Crystal, Symmetry, System, Theory, Result, experiment
Ti16Ru15Sb, Fm-3m, (100) surface, r2SCAN, surface energy 2.60 J m⁻², -
Tm3Pd3Ga8, Immm, -, r2SCAN, shear modulus 62 GPa; E-modulus 155 GPa, -
Ir12Ta3Ge2, C222, -, r2SCAN, E_form -0.55 eV atom⁻¹, -
olivine FeLiPO4, -, -, HSE06, mean atomic volume 10.4 Å^3/atom, volume 10.41 Å³/atom (diffraction)
LiB7As2P6, P-42m, -, PBEsol, mean atomic volume 12.9 Å^3/atom, -
Sc2Ba2O5 (210) surface, P4/mmm, -, r2SCAN, surface energy 0.89 J m⁻², -
In2PdI8, C2/m, -, r2SCAN+rVV10, volumetric mass density 4.92 g/cc; energy above the convex hull of competing phases 46 meV/atom; cohesive energy per atom 2.42 eV atom⁻¹, -
NaFe12Sb6, P-31m, -, r2SCAN, shear modulus 27 GPa; E-modulus 71 GPa, -
Ti5Gd7O20, P1, -, HSE06, calculated direct band gap 2.25 eV; calculated band-gap energy (incl. SOC) 2.25 eV, -
AlVN2, P63/mmc, -, DD-RSH-CAM, calculated Eg^dir − Eg (DD-RSH-CAM) 0.44 eV, -
SbAsS3, P2_1/c, -, HSE06, calculated direct band gap 2.69 eV; calculated band-gap energy (incl. SOC) 2.44 eV, "SbAsS3 (amorphous): optical gap 1.93 eV (film, 298 K, indirect allowed Tauc fit, as-prepared, optical transmission)"
B5CN4, Pmma, (102) surface, PBEsol, electron work function 4.81 eV, -